formula; space group; system; functional; calculated minimum vertical band gap [eV]; expt.
BeZn3Te4; P-4m2, No. 115; -; DD-RSH-CAM+SOC; 2.676; -
As2Se3; P-3m1; at 2 GPa; HSE12s; 0.798; As2Se3 (phase not stated) at ambient pressure: smallest direct gap = 2.2 eV (single crystal, optical absorption and photoconduction)
GaO; Imm2; +1% uniaxial strain along [010]; LDA; 1.402; -
Sb3InSe2S2Te2; Cm, No. 8; at the lattice parameters of Sb3GaSe2S2Te2; HSE06+D3(BJ); 0.905; -
SrSeO4; I41/amd; -; HSE06; 5.864; -
2H-molybdenum ditelluride; P6_3/mmc, No. 194; -1% (0001) biaxial strain; LDA (VWN); 1.071; unstrained MoTe2 (P63/mmc): smallest direct gap = 1.06 eV (spectroscopic ellipsometry)
Li2PbF6; P-31m; -; optB88-vdW; 3.007; -
ordered Cs0.5Li0.5I; P4/nmm, No. 129; -; HSE06; 5.061; -
β-cristobalite silicon dioxide; I-42d, No. 122; applied [110]–[001] shear of +2.4%; r2SCANh; 7.409; unstrained SiO2 (P42/mnm): optical gap = 8.75 eV (single crystal, 290 K, optical absorption threshold)
HfThF8; I-4m2, No. 119; -; HSE06; 9.293; -
NaCuS; P6_3/mmc, No. 194; -; HSE06; 1.563; -
CuAl2AsS2; I-4m2, No. 119; -; HSE06; 2.024; -